Computed values

When a (110) slab of tetragonal Sc4NiCu3 (space group P4/mmm, tetragonal) (d_slab = 6.7 Å) is calculated with HISS, the calculated band gap is 0.00 eV.
When a (100) slab of alpha-tungsten monoboride (d_slab = 7.8 Å) is calculated with DFT-HSE06, the calculated band gap is 0.00 eV. In experiments on bulk WB (I41/amd), the band gap is 0 eV (a metal, no gap).
We ran HISS on Heusler ScPd2In (space group Fm-3m) and found that its calculated band gap is 0.00 eV.
When orthorhombic Zn2CuAg (space group Imma, orthorhombic) is calculated with DFT-HSE06, the calculated band gap is 0.00 eV.
We ran DFT-HSE06 on tetragonal RhNi4Al5 (space group P4/mmm, tetragonal) and found that its calculated band gap is 0.00 eV.
When tetragonal ScPdAg (space group I4mm, tetragonal) is calculated with r²SCAN+rVV10, the calculated band gap is 0.00 eV.
We ran DFT-HSE06 on rhombohedral La2CuAl6Si4 (space group R-3m, rhombohedral) and found that its calculated band gap is 0.00 eV.
When a (110) slab of tetragonal YAg2Al2 (space group P4/nmm, tetragonal) (d_slab = 4.2 Å) is calculated with DFT-r2SCAN, the calculated band gap is 0.00 eV.
When the (10-10) surface of ErCuAl (space group P-62m) (6.0 Å film) is calculated with DFT-PBEsol, the calculated band gap is 0.00 eV.
When a (100) slab of orthorhombic TiCo2NiSi2 (space group Pmn2_1, orthorhombic) (d_slab = 7.2 Å) is calculated with DFT-PBEsol, the calculated band gap is 0.00 eV.
When orthorhombic TaRuCu2Pt2 (space group Imm2, orthorhombic) is calculated with DFT-HSE06, the calculated band gap is 0.00 eV.
We ran DFT-r2SCAN on a (110) slab of tetragonal TaNbCrRu (space group P4mm, tetragonal) (d_slab = 6.6 Å) and found that its calculated band gap is 0.00 eV.